Calculated properties

At the MACE-MPA-0 (machine-learned potential) level, Ag2In (R-3m) shows a cell volume per atom of 20.2 Å³ per atom.

According to PET-OMAD-S (machine-learned potential), In2AlAs3 (I-4m2) has a bulk modulus of 58 GPa.

According to PBEsol, tetragonal ZnF2 (at 12 GPa) has a change in cell volume of -8.349 %.

According to PBE, LiCd2P2 (I4/mmm) has a D(E) averaged from about 0.2 eV below to about 0.2 eV above EF of 0.401 states/eV per atom.

According to PBEsol, hexagonal ZnTe (P6_3mc) (at 3 GPa) has a lattice parameter a of 4.203 Å, a c lattice constant of 6.932 Å, a mass density of 6.044 g/cm³, a mean nearest-neighbor separation of 2.582 Å, a shortest bond length from Zn to its first coordination sphere of 2.582 Å and a first-shell Zn bond distance (max.) of 2.585 Å. Experiment gives ZnTe (hexagonal high-temperature form, P63mc) at ambient pressure a = 4.31, c = 7.09 Å (high-temperature form, above 430 C). Experiment gives ZnTe (zincblende, F-43m) at ambient pressure a density of 5.72 g/cm³ (300 K).

At the PBEsol level, BaCd3F8 (Pm-3m) shows a formation energy of -2.56 eV atom⁻¹.

At the RPBE level, Mg2SiO4 (Fd-3m) shows a formation energy of -2.56 eV atom⁻¹. Measurements on it find a formation enthalpy of -513.3 kcal/mol (spinel, 298 K).

According to LDA, CaMg2P2 (P-3m1) (remark: without LO-TO splitting) has a highest phonon wavenumber at q = 0 (without LO–TO splitting) of 336 cm-1.

At the PBE+D3(BJ) level, Mg2ZnO3 (I4/mmm) (+0.75% biaxial strain in the (001) plane) shows a cell volume per atom of 9.6 Å³ per atom.

At the rev-vdW-DF2 level, SrAg2Sn2 (I4/mmm) shows a D(E) averaged from about 0.2 eV below to about 0.2 eV above EF of 0.342 states/eV per atom.

According to r²SCAN, MgCu2S2 (I4/mmm) has a cell volume per atom of 15.5 Å³ per atom.

At the LDA level, TaRhCo2 (P4/mmm) shows a D(E) averaged from about 0.2 eV below to about 0.2 eV above EF of 0.868 states/eV per atom and a mean magnitude of the group velocity on the Fermi surface of 3.056 10⁵ m/s.

According to SevenNet-0 (machine-learned potential), delta′-NbN (P6_3/mmc) (+2% biaxial strain in the (0001) plane) has an energy difference ΔE with respect to the unstrained lattice of 10.78 meV per atom and a direction-averaged in-plane stress σip (positive for tension) of 8.166 GPa.

According to PET-OMAD-S (machine-learned potential), ordered Al0.75Ga0.25N (P-4m2) has an elastic stiffness c44 of 157.6 GPa, an isotropic Poisson ratio (VRH) of 0.257, an empirical Vickers hardness estimate of 16.68 GPa, a longitudinal wave velocity of the polycrystalline aggregate of 9.187 km s⁻¹, a transverse acoustic velocity vT in polycrystalline form of 5.252 km s⁻¹ and a Debye temperature ΘD from the average sound velocity of 788.2 K.

At the PET-MAD-S 1.6+D3(BJ) (machine-learned potential) level, InN (+3% biaxial strain in the (0001) plane) shows a cell volume per atom of 15.9 Å³ per atom. In the lab, unstrained InN (P63mc) shows a volume of 15.39 Å³/atom (diffraction).

At the r2SCAN+rVV10 level, B4PN3 (Cm) shows a direction-averaged hole mass mh (harmonic mean) of 0.332 m0.